{"formula": "SnGa₄Se₇", "sg": "#7", "xc": "r2SCAN0", "computed band-gap energy [eV]": 3.49, "lab value": "band gap = 2.55 eV"}
{"formula": "hcp Gd", "xc": "PBE0", "total magnetic moment per atom [μB/atom]": 7.91, "lab value": "saturation moment per atom = 7.63 μB (0 K)"}
{"formula": "rock salt BaS", "sg": "#225", "xc": "revTPSS", "E_f [eV atom⁻¹]": -2.22, "lab value": "formation enthalpy = -443.5 kJ/mol (NaCl type, 298 K)"}
{"formula": "bixbyite-type Tm₂S₃", "xc": "DFT-PBE", "E_f [eV atom⁻¹]": -2.09}
{"formula": "Ga₃Co", "sg": "#136", "xc": "revPBE", "spin moment at the Co site [μB]": 0.00}
{"formula": "ZrCa₃Si₂O₉", "sg": "#14", "xc": "r2SCAN+D3", "high-frequency dielectric constant ε_∞": 3.13}
{"formula": "monazite-type SrSeO₄", "xc": "revTPSS", "cell parameter a [Å]": 6.892, "cell parameter along the b axis [Å]": 7.409, "lattice parameter c [Å]": 8.700, "β [°]": 126.69, "lab value": "b = 7.34 Å (single crystal, single-crystal X-ray diffraction, on the paper's own axes)"}
{"formula": "SrGa2S4", "sg": "Fddd", "xc": "HSEsol", "cell parameter a [Å]": 12.134, "cell parameter along the b axis [Å]": 20.369, "lattice parameter c [Å]": 20.769, "lab value": "a = 12.222, b = 20.501, c = 20.843 Å (orthorhombic layered, single crystal, 293 K, Fddd setting, single-crystal XRD, on the paper's own axes)"}
{"formula": "Cu₂Cs₃I₅", "sg": "#62", "case": "r2SCAN+rVV10 optimized structure", "xc": "PBE0", "computed band-gap energy [eV]": 4.56, "lab value": "band gap = 3.8 eV (single crystal)"}
{"formula": "tephroite (Mn₂SiO₄)", "xc": "LAK", "E_f [eV atom⁻¹]": -2.50, "lab value": "formation enthalpy = -1730.9 kJ/mol (orthorhombic, 298 K)"}
{"formula": "BaSnS2", "sg": "P21/c", "xc": "r2SCANh", "computed direct band gap [eV]": 2.53, "lab value": "band gap = 2.4 eV (monoclinic)"}
{"formula": "L12 Pd₃Y", "xc": "PBE+D3", "total magnetic moment per atom [μB/atom]": 0.00}
{"formula": "YbB₆", "sg": "#221", "xc": "B3LYP", "average volume per atom [Å^3/atom]": 10.2}
{"formula": "V₂Ni₃O₈", "sg": "#64", "xc": "rev-vdW-DF2", "E_f [eV atom⁻¹]": -1.73}
{"formula": "Al", "xc": "PBE0", "Debye temp. [K]": 460, "lab value": "Debye temperature = 428 K (referred to 0 K)"}
{"formula": "Li₂SiO₃", "sg": "#36", "xc": "RPBE", "E_f [eV atom⁻¹]": -2.40, "lab value": "formation enthalpy = -1649 kJ/mol (298 K, Kubaschewski's thermochemical tables)"}
{"formula": "rock salt NaF", "xc": "DFT-HSE06", "computed direct band gap [eV]": 8.47, "lab value": "band gap = 11.6 eV (NaCl structure)"}
{"formula": "NaCl-type YbTe", "xc": "revPBE", "transverse optical phonon frequency at the Γ point [cm^-1]": 103, "lab value": "zone-centre TO phonon = 98 cm⁻¹ (IR)"}
{"formula": "InI", "sg": "#63", "xc": "BEEF-vdW", "average volume per atom [Å^3/atom]": 42.3, "lab value": "volume = 37.20 Å³/atom (diffraction)"}
{"formula": "Ir₂Gd", "sg": "#227", "xc": "DFT-r2SCAN", "E_f [eV atom⁻¹]": -0.82, "lab value": "formation enthalpy = -210 kJ/mol (powder, direct synthesis calorimetry)"}
{"formula": "1T-SnSe₂", "sg": "#164", "xc": "r2SCAN0", "E_f [eV atom⁻¹]": -0.43, "lab value": "formation enthalpy = -120 kJ/mol (298 K, thermochemical tables)"}
{"formula": "BiMg2VO6", "sg": "Pnma", "case": "on the r2SCAN+rVV10 structure", "xc": "DFT-r2SCAN", "remark": "of the electrons alone, at long wavelengths", "refractive index (RI)": 1.95, "birefringence δ": 0.142}
{"formula": "rutile MnF₂", "xc": "revTPSS", "spin moment at the Mn site [μB]": 4.18, "lab value": "ordered moment = 5 μB (rutile, for Mn)"}
{"formula": "Cs2KMnF6", "sg": "Fm-3m", "xc": "r2SCAN+U", "bulk modulus K [GPa]": 39}
{"formula": "Tl-2212 (Cu₂CaBa₂Tl₂O₈)", "xc": "DFT-HSE06", "spin moment at the Cu site [μB]": 0.65}
{"formula": "ω-WB₂", "xc": "DFT-r2SCAN", "E_f [eV atom⁻¹]": -0.33}
{"formula": "CoF2", "sg": "P42/mnm", "xc": "vdW-DF3-opt2", "rigidity modulus μ of the isotropic aggregate [GPa]": 34.3, "E_iso [GPa]": 93.3, "isotropic Poisson ratio ν": 0.361, "elastic stiffness coefficient c11 [GPa]": 125, "elastic stiffness coefficient c12 [GPa]": 103, "elastic stiffness coefficient c13 [GPa]": 91.7, "lab value": "shear modulus = 39.22 GPa (rutile, 298 K, Hill average from single-crystal elastic constants, resonance), Poisson's ratio = 0.347 (rutile, 298 K, Hill average from single-crystal elastic constants, ultrasonic pulse)"}
{"formula": "A15 SnNb₃", "sg": "#223", "xc": "vdW-DF-cx", "E_f [eV atom⁻¹]": -0.20, "lab value": "NbSn0.3333 (alloy, Pm-3n): formation enthalpy = -21.59 kJ/mol (298 K, Knudsen effusion mass spectrometry at high temperature)"}
{"formula": "beta-GaS", "xc": "rev-vdW-DF2", "rigidity modulus μ of the isotropic aggregate [GPa]": 21.4, "E_iso [GPa]": 52.8, "isotropic Poisson ratio ν": 0.236, "elastic stiffness coefficient c11 [GPa]": 109, "elastic stiffness coefficient c12 [GPa]": 28.3, "elastic stiffness coefficient c13 [GPa]": 9.7, "lab value": "C11 = 155 GPa (β, neutron scattering), C12 = 33.2 GPa (β, single crystal, Brillouin scattering), C13 = 15 GPa (β, single crystal, Brillouin scattering)"}
{"formula": "anti-CdCl2-type Y₂C", "xc": "vdW-DF2", "average volume per atom [Å^3/atom]": 23.9, "lab value": "volume = 22.71 Å³/atom (diffraction)"}
{"formula": "rock salt HfC", "xc": "r2SCAN+rVV10", "E_f [eV atom⁻¹]": -1.12, "lab value": "formation enthalpy = -208 kJ/mol (fcc metal sublattice, 298 K)"}
{"formula": "rock-salt RbBr", "sg": "Fm-3m", "xc": "r2SCANh", "rigidity modulus μ of the isotropic aggregate [GPa]": 7.10, "E_iso [GPa]": 18.2, "isotropic Poisson ratio ν": 0.283, "elastic stiffness coefficient c11 [GPa]": 34.3, "elastic stiffness coefficient c12 [GPa]": 3.9, "elastic stiffness coefficient c13 [GPa]": 3.9, "lab value": "shear modulus = 6.5 GPa (298 K, Hill average of single-crystal elastic constants, ultrasonic), Young's modulus = 16.71 GPa (NaCl structure, polycrystal, 298 K, Voigt-Reuss-Hill average of single-crystal constants, from single-crystal elastic constants), Poisson's ratio = 0.301 (rock salt, single crystal, 300 K, Hill average of measured single-crystal constants, ultrasonic pulse), C11 = 31.52 GPa (cubic, single crystal, 300 K), C12 = 4.93 GPa (single crystal, 300 K)"}